Formula	Space group	System	Method	Remark	Result	lab value
SnPb3Te4	Pm-3m, no. 221	-	SevenNet-l3i5 (machine-learned potential)	-	Hill-averaged shear modulus GH 21.76 GPa; E_Hill 55.00 GPa; maximum zone-centre vibrational frequency of the computational cell 68.22 cm⁻¹; ν_VRH 0.264; longitudinal wave velocity of the polycrystalline aggregate 3.017 km/s; polycrystalline transverse sound velocity 1.709 km/s	-
cubic magnesium germanide	-	B_i^× defect, 24-atom simulation cell	r²SCAN	-	calculated energy gap between occupied and unoccupied states 0.000 eV	-
Y2GaAlN4	Cm	(010) surface, 3.5 Å film	HSE06@PBE	-	calculated energy band gap 2.69 eV	-
TaNbCN	Pm, no. 6	V_Nb^× defect (site 1 of 3), pure-element reservoirs, 24-atom supercell	RPBE	doubtful: it includes the strain energy of another functional's geometry	formation energy E_f 0.48 eV	-
PbSi2N4	I-42d, no. 122	Al_Pb defect, substituted fraction x = 1/4	GGA-PBE	-	calculated max. energy gap near EF 0.959 eV; calculated energy gap between occupied and unoccupied states 0.000 eV	-
CdSb-type zinc monoantimonide	-	(010) surface plane, 11.7 Å thin film	HSE06@PBE	doubtful	calculated energy band gap 0.80 eV	bulk ZnSb (Pbca): band gap = 0.5 eV
CoNiAl2	P21	(100) surface, 9.1 Å film	r²SCAN	-	density of electronic states g(E) within roughly 0.2 eV on either side of the Fermi level 0.531 states/eV per atom	-
4H-Ag	P63/mmc	-	SCC-DFTB (tight binding)	-	atomic volume 19.3 Å3/atom	volume = 18.04 Å³/atom (diffraction)